First-principles data

Task: estimate the LDA result for Al₄AgNiRu₂ [No. 166].
Answer: electronic DOS in a window of about ±0.2 eV centered on the Fermi energy 0.489 states/eV per atom

Task: estimate the LDA+SOC result for LaCa₇ [No. 187] (biaxial ε∥ = -1%, (0001) plane).
Answer: electronic DOS in a window of about ±0.2 eV centered on the Fermi energy 1.587 states/eV per atom

Q: What does r2SCAN give for Bi₂Th [No. 129] (2 GPa)?
A: The electronic DOS in a window of about ±0.2 eV centered on the Fermi energy is 0.370 states/eV per atom.

Q: What does r2SCAN give for AuFeOS [R3m] (+1.2% biaxial strain in the (0001) plane) (remark: doubtful: the average over energy may be far from the value at the Fermi level itself, and can even change the other way)?
A: The electronic DOS in a window of about ±0.2 eV centered on the Fermi energy is 0.421 states/eV per atom, the mean carrier speed at the Fermi energy is 3.307 10⁵ m/s and the spin polarization around the Fermi energy is -32.48 %.

Q: What does TPSS give for LiCuB2Si2 [P-3m1]?
A: The electronic DOS in a window of about ±0.2 eV centered on the Fermi energy is 0.163 states/eV per atom.

Task: estimate the PBE result for NiCoFeRe [No. 47] (remark: not the ground state).
Answer: electronic DOS in a window of about ±0.2 eV centered on the Fermi energy 1.310 states/eV per atom, mean carrier speed at the Fermi energy 2.309 10⁵ m/s, spin polarization around the Fermi energy 4.90 % and highest spin moment of any atom 0.549 μ_B

Q: What does RPBE give for LiCd₂Ge [No. 216] (using the Mg₂LiGe cell parameters)?
A: The electronic DOS in a window of about ±0.2 eV centered on the Fermi energy is 0.385 states/eV per atom and the mean carrier speed at the Fermi energy is 9.412 10⁵ m/s.

Q: What does LDA give for Zr₂Hf₂C₃N [No. 166]?
A: The electronic DOS in a window of about ±0.2 eV centered on the Fermi energy is 0.152 states/eV per atom.

Q: What does PW91 give for MgCu [P4mm] (remark: doubtful)?
A: The electronic DOS in a window of about ±0.2 eV centered on the Fermi energy is 0.329 states/eV per atom.

Task: estimate the LDA result for ordered Ge₀.₁₂₅Si₀.₈₇₅ [No. 146].
Answer: electronic DOS in a window of about ±0.2 eV centered on the Fermi energy 0.103 states/eV per atom

Task: estimate the PW91 result for ZrTiN2 [R-3m].
Answer: electronic DOS in a window of about ±0.2 eV centered on the Fermi energy 0.410 states/eV per atom and mean carrier speed at the Fermi energy 6.521 10⁵ m/s

Q: What does PBEsol give for B2 ZnEr (remark: doubtful)?
A: The electronic DOS in a window of about ±0.2 eV centered on the Fermi energy is 7.970 states/eV per atom, the mean carrier speed at the Fermi energy is 0.476 10⁵ m/s and the spin polarization around the Fermi energy is -92.26 %.

Q: What does PBE give for a sheet of FeSe (remark: doubtful)?
A: The electronic DOS in a window of about ±0.2 eV centered on the Fermi energy is 0.718 states/eV per atom.

Task: estimate the PBEsol result for Sn₄AuPdSb₄ [No. 21].
Answer: electronic DOS in a window of about ±0.2 eV centered on the Fermi energy 0.477 states/eV per atom

Q: What does PBE give for antiperovskite PtCr₃N?
A: The electronic DOS in a window of about ±0.2 eV centered on the Fermi energy is 1.329 states/eV per atom, the spin polarization around the Fermi energy is 5.91 % and the highest spin moment of any atom is 0.430 μ_B.

Q: What does r2SCAN give for HfZr₂C₃ [No. 139] (using the Zr₂TaC₃ cell parameters)?
A: The electronic DOS in a window of about ±0.2 eV centered on the Fermi energy is 0.118 states/eV per atom.

Q: What does PBEsol give for Co₂BaAs₂ [No. 139] (using the SrCo₂As₂ cell parameters)?
A: The electronic DOS in a window of about ±0.2 eV centered on the Fermi energy is 0.761 states/eV per atom, the spin polarization around the Fermi energy is 23.41 % and the highest spin moment of any atom is 0.469 μ_B.

Task: estimate the r2SCAN result for Nb₂AlNaO₆ [No. 123] (10 GPa).
Answer: electronic DOS in a window of about ±0.2 eV centered on the Fermi energy 0.169 states/eV per atom

Task: estimate the r2SCAN result for MoReTaP₃ [No. 38].
Answer: electronic DOS in a window of about ±0.2 eV centered on the Fermi energy 0.370 states/eV per atom

Q: What does LDA give for ReVSe₄ [No. 187] (1.5 GPa)?
A: The electronic DOS in a window of about ±0.2 eV centered on the Fermi energy is 0.944 states/eV per atom and the highest spin moment of any atom is 0.000 μ_B.

Q: What does PBE give for η-Sn₄Au [No. 68]?
A: The electronic DOS in a window of about ±0.2 eV centered on the Fermi energy is 0.421 states/eV per atom.

Task: estimate the LDA result for SbTaP₂I₂ [No. 187] (0.5 GPa).
Answer: electronic DOS in a window of about ±0.2 eV centered on the Fermi energy 0.418 states/eV per atom

Q: What does r2SCAN give for rock-salt HfC [No. 225]?
A: The electronic DOS in a window of about ±0.2 eV centered on the Fermi energy is 0.119 states/eV per atom, the GH is 199.3 GPa, the E_Hill is 473.6 GPa, the elastic modulus C11 is 536.5 GPa, the elastic modulus C12 is 111.9 GPa and the elastic modulus C44 is 191.0 GPa.
In experiments on it, the shear modulus is 179 GPa (rock salt), the Young's modulus is 424 GPa (rock salt), the C11 is 500 GPa, the C12 is 114 GPa (B1 NaCl, 298 K) and the C44 is 180 GPa.

Q: What does rev-vdW-DF2 give for MoReS4 [P-6m2] (at 1.5 GPa)?
A: The electronic DOS in a window of about ±0.2 eV centered on the Fermi energy is 0.576 states/eV per atom.